With HSE06, we obtain for MgLa₂O₄ [Imma, no. 74] a volume of 15.8 Å³/atom.
With DD-r²SCANH+SOC, we obtain for RbCa2Cl5 [Immm] (+2.4% shear strain between [010] and [100]) a calculated bandgap of 8.07 eV.
With DD-r²SCANH, we obtain for K₂Na₂OSe [P4mm, no. 99] ((100) plane strained biaxially by +1.6%, remaining dimensions unchanged) a calculated direct band gap of 3.975 eV.
Calculations on HfSn₂O₆ [P3̄1m, no. 162] (under uniaxial strain of +1.2% in the [0001] direction) with LC-ωPBE yield a calculated direct band gap of 10.70 eV, an energy difference ΔE with respect to the unstrained lattice of 0.925 meV atom⁻¹ and an axial stress under uniaxial loading (tensile positive) of 2.100 GPa.
With r²SCAN, we obtain for NaCl-type cesium fluoride (+2.25% equibiaxial strain in (001)) a hole effective mass (harmonic mean over directions) of 1.921 m_0, an energy difference ΔE with respect to the unstrained lattice of 3.733 meV atom⁻¹ and a ⟨σ∥⟩ (tension positive) of 1.117 GPa.
With r²SCAN, we obtain for Cs₃TlIn₂O₆ [C2/m, no. 12] a volumetric mass density of 7.378 g/cm3, an average nearest-neighbor distance of 2.440 Å, a lattice parameter a of 5.998 Å, a length of lattice vector b of 10.39 Å, a lattice parameter c of 6.997 Å and an angle β between the conventional lattice vectors a and c of 106.6 deg.
Calculations on TaCuGe₂ [P4/mmm, no. 123] with PBEsol yield a formation energy of 0.01 eV/atom.
With DD-r²SCANH+SOC, we obtain for SbGaTe₃ [P2₁/m, no. 11] a calculated bandgap of 0.58 eV.
Calculations on SrLiSi [P6₃/mmc, no. 194] with r²SCAN (remark: doubtful) yield an electronic DOS in a window of about ±0.2 eV centered on the Fermi energy of 1.091 states/eV per atom.
Calculations on glaserite-type Cs₃NaMo₂O₈ with WC (remark: doubtful: it includes the strain energy of another functional's geometry) yield a formation energy of -2.14 eV/atom. As measured, it has a formation enthalpy of -3000 kJ/mol for Cs3NaMo2O8 (glaserite type, powder, 298.15 K, solution calorimetry in 2 M HNO3).
With EAM (force field), we obtain for β1-Cu₃Al a lowest zone-center optical phonon frequency (negative if imaginary) of 160.9 cm-1.
With r²SCAN, we obtain for Pb₂BiI [R3̄m, no. 166] an elastic stiffness coefficient c44 of 21.72 GPa, an isotropic Poisson ratio (VRH) of 0.281, a polycrystalline longitudinal sound velocity of 2.531 km s⁻¹, an aggregate shear-wave velocity VS of 1.398 km s⁻¹ and a θD from the mean sound velocity of 138.4 K.
With DD-r²SCANH, we obtain for γ-TaNO (-1.2% equibiaxial strain in (100)) a calculated bandgap of 3.76 eV. Experimentally, unstrained TaNO (C2/m) has a band gap of 2.03 eV (powder, optical).
With r²SCAN, we obtain for Heusler TiNi2Ga [Fm-3m] a volumetric mass density of 7.866 g/cm3, an average nearest-neighbor distance of 2.526 Å, a lattice parameter a of 5.833 Å and an average Ti-site bond length (8 nearest neighbors) of 2.526 Å. Experimentally, TiNi2Ga (Fm-3m) has a = 5.88 Å (diffraction).
With HSE06, we obtain for TiMoGeC₃ [P3m1, no. 156] a calculated bandgap of 0.00 eV.
Calculations on SO₂ (sulphur dioxide) [Pmc2₁, no. 26] with HSE06+D3 yield a calculated direct band gap of 6.345 eV.
Calculations on RuNiCuAl₂ [I4mm, no. 107] with PBEsol yield an elastic stiffness coefficient c33 of 264.3 GPa, an elastic stiffness coefficient c44 of 118.1 GPa, an intraband plasma frequency ωp (isotropic average) of 5.101 eV, an ab-plane unscreened plasma frequency of 5.230 eV, an ωp ∥ c of 4.831 eV and a bulk resistivity × MFP, directional mean of 10.54 10⁻¹⁶ Ω m².
With HSE06, we obtain for ScCuSi [P6̄2m, no. 189] an electronic DOS in a window of about ±0.2 eV centered on the Fermi energy of 0.121 states/eV per atom.
With vdW-DF2, we obtain for ZrVW [P4/nmm] (on the lattice of TiVW) an electronic DOS in a window of about ±0.2 eV centered on the Fermi energy of 1.220 states/eV per atom.
Calculations on beta-hafnium molybdate (under uniaxial strain of -1.5% in the [100] direction) with HSE06 yield a lowest zone-center optical phonon frequency (negative if imaginary) of 70.80 cm-1.
Calculations on Mg2CoPtCu4 [I4/mmm] with MS2 (remark: not the ground state) yield a magnetic moment of 0.21 μ_B/atom.
With PBEsol, we obtain for VNbW₂C₂ [Pm, no. 6] a B0 of 281 GPa.
Calculations on Cd₃Zn₂Se₄Te [Cm, no. 8] with PET-MAD-S 1.6 (machine-learned potential) yield a volume of 27.4 Å³/atom.
Calculations on Cd4Zn2Se5Te [P3m1] (at 0.5 GPa) with PBEsol yield a lowest zone-center optical phonon frequency (negative if imaginary) of 21.11 cm-1.
Calculations on FrScO₂ [P6₃/mmc, no. 194] with HSE03+SOC yield a volume of 16.8 Å³/atom.
Calculations on ZrNi₆Si₄ [P6̄m2, no. 187] with PBEsol yield a VRH shear modulus G of 86.89 GPa, a VRH-averaged elastic modulus E of 228.5 GPa, an elastic stiffness coefficient c11 of 307.1 GPa, an elastic stiffness coefficient c12 of 161.5 GPa, an elastic stiffness coefficient c13 of 146.8 GPa and an elastic stiffness coefficient c33 of 328.3 GPa.
With r²SCAN, we obtain for Ga3AlP2Sb2 [Cmm2] (remark: without LO-TO splitting) an ω_max(Γ) of 390 cm-1.
With PBEsol, we obtain for Al₃P₂As [Imm2, no. 44] a low-frequency dielectric constant of 10.9.
With PBEsol, we obtain for LaZrZn₆ [P6̄m2, no. 187] a lowest zone-center optical phonon frequency (negative if imaginary) of 30.21 cm-1.
Calculations on HfZrCr₂Mo₂ [Imm2, no. 44] with r²SCAN yield a volumetric mass density of 9.507 g/cm3, an average nearest-neighbor distance of 2.725 Å, a lattice parameter a of 5.150 Å, a length of lattice vector b of 5.259 Å, a lattice parameter c of 7.294 Å and an average distance from Cr to its 6 nearest neighbors of 2.586 Å.
Calculations on Heusler GdPd₂In (+2% equibiaxial strain in (001)) with BEEF-vdW yield an electronic DOS in a window of about ±0.2 eV centered on the Fermi energy of 0.669 states/eV per atom, an average electron speed at the Fermi level of 5.484 10⁵ m/s, a DOS spin polarization near EF of -6.51 %, a largest on-site spin moment of 6.788 μB, an energy difference ΔE with respect to the unstrained lattice of 4.895 meV atom⁻¹ and a ⟨σ∥⟩ (tension positive) of 2.025 GPa.
Calculations on CsHS3 [P21] with r²SCAN yield a volume of 28.2 Å³/atom.